{"formula": "CaMg2LaAg4", "sg": "R-3m", "case": "neutral vacancy on the silver sublattice (V_Ag) (14-fold site), 32 atoms/cell", "xc": "r2SCAN", "mean outward NN displacement Δr around the defect [Å]": 0.018, "maximum change in position of a host atom [Å]": 0.238}
{"formula": "Hf4AlP (100) surface", "sg": "I422", "case": "slab thickness = 16.3 Å", "xc": "HISS", "computed bandgap energy [eV]": 0.00}
{"formula": "Ba3Mg2Zn", "sg": "P4/mmm", "case": "Ga substituting for Zn, 1 in 4", "xc": "HSE06", "substitution energy E_sub [eV]": -0.43}
{"formula": "Ti5Ta", "sg": "P-62m", "xc": "HSE06", "computed bandgap energy [eV]": 0.00}
{"formula": "TlP5", "sg": "Pmc21", "case": "Si substituting for P (site 4 of 8), 1 in 20", "xc": "PBEsol", "remark": "doubtful", "net spin magnetic moment per cell [Bohr magnetons]": 0.333, "maximum local spin moment [Bohr magnetons]": 0.076}
{"formula": "Pb4CdS5 (001) surface", "sg": "Immm", "case": "slab thickness = 10.3 Å", "xc": "PBEsol", "workfunction [eV]": 4.26}
{"formula": "Nb2IrSi2", "sg": "C2/m", "case": "neutral vacancy on the iridium sublattice (V_Ir), supercell size: 30 atoms, reference: pure elements", "xc": "HSE06", "remark": "doubtful: it includes the strain energy of another functional's geometry", "defect formation energy [eV]": 1.98}
{"formula": "Sc4Pt2CuZn (11-20) surface", "sg": "R-3m", "case": "slab thickness = 4.6 Å", "xc": "PBEsol", "surface energy γ [J/m²]": 1.32}
{"formula": "Fe2Pt3Ni", "sg": "P4/mmm", "xc": "PET-OMat-S (machine-learned potential)", "remark": "without LO-TO splitting", "maximum zone-center phonon frequency (no LO-TO splitting) [1/cm]": 246}
{"formula": "Cd2Zn3S5", "sg": "Cm", "case": "neutral S vacancy (site 2 of 5), 30-atom cell, from the pure elements", "xc": "r2SCAN", "defect formation energy [eV]": 3.66}
{"formula": "NbSn2PtS8", "sg": "P2/m", "case": "2D form, layer count 1", "xc": "r2SCAN+D3(BJ)+SOC", "remark": "doubtful", "workfunction [eV]": 5.69}
{"formula": "Hg2Zn6S6TeSe", "sg": "Pm", "xc": "MACE-MPA-0+D3(BJ) (machine-learned potential)", "incompressibility [GPa]": 66}
{"formula": "Zr2W2C3", "sg": "R-3m", "xc": "PET-OMat-S (machine-learned potential)", "elastic modulus C44 [GPa]": 68.79, "ν (Hill average)": 0.309, "polycrystalline longitudinal sound velocity [km s⁻¹]": 6.001, "S-wave velocity of the polycrystalline material [km s⁻¹]": 3.152, "Debye temperature (elastic) [K]": 448.1}
{"formula": "LaCoSb2 (101) surface", "sg": "P4/nmm", "case": "slab thickness = 4.0 Å", "xc": "r2SCAN", "mean nearest-neighbor separation [Å]": 2.673, "extent of the slab's atomic coordinates along the surface normal [Å]": 3.641, "separation of the closest pair of atoms [Å]": 2.495}
{"formula": "Cs2SrSn2S4", "sg": "C2/m", "xc": "r2SCAN+SOC", "computed largest gap near EF [eV]": 1.150, "computed energy gap between occupied and unoccupied states [eV]": 1.150}
{"formula": "K2AuBr4", "sg": "P4/mmm", "xc": "r2SCAN", "mean density of states in a window of roughly ±0.4 eV centred on EF [states/eV per atom]": 0.306, "G_VRH [GPa]": 7.12, "isotropic Young's modulus in the Voigt–Reuss–Hill (VRH) scheme [GPa]": 18.12, "elastic modulus C11 [GPa]": 27.59, "elastic modulus C12 [GPa]": 9.15, "elastic modulus C13 [GPa]": 6.28}
{"formula": "Ti4MoBi (010) surface", "sg": "C2/m", "case": "slab thickness = 6.8 Å", "xc": "HSE06", "computed bandgap energy [eV]": 0.00}
{"formula": "Hf5Zn", "sg": "Cmmm", "case": "(010) surface, 12.9 Å film", "xc": "HSE06", "computed bandgap energy [eV]": 0.00}
{"formula": "Mg5Ni", "sg": "P-62m", "case": "platinum incorporated on the nickel sublattice (Pt_Ni), 1 in every 6 substituted", "xc": "PET-OMat-S (machine-learned potential)", "substitution energy E_sub [eV]": -1.94}
{"formula": "m-LaVO4", "xc": "DD-r2SCANH", "computed largest gap near EF [eV]": 6.253, "computed energy gap between occupied and unoccupied states [eV]": 6.253, "measured": "band gap = 3.4 eV (monoclinic monazite, powder, 300 K, diffuse reflectance)"}
{"formula": "LaYNi4Ga2", "sg": "P-6m2", "xc": "LDA", "mean density of states in a window of roughly ±0.4 eV centred on EF [states/eV per atom]": 0.661}
{"formula": "ordered Hf0.8Ti0.2C", "sg": "I4/m", "case": "scandium incorporated on the titanium sublattice (Sc_Ti), 1 in every 4 substituted", "xc": "r2SCAN+SOC", "remark": "doubtful: it includes the strain energy of another functional's geometry", "substitution energy E_sub [eV]": 0.52}
{"formula": "Rb2NbBr2I4", "sg": "C2/m", "xc": "r2SCAN+SOC", "remark": "doubtful: it includes the strain energy of another functional's geometry", "E_form [eV per atom]": -1.37}
{"formula": "K2NaZnF6", "sg": "I4/m", "case": "strontium incorporated on the potassium sublattice (Sr_K), 1 in every 6 substituted", "xc": "HSE06", "mean density of states in a window of roughly ±0.4 eV centred on EF [states/eV per atom]": 0.374}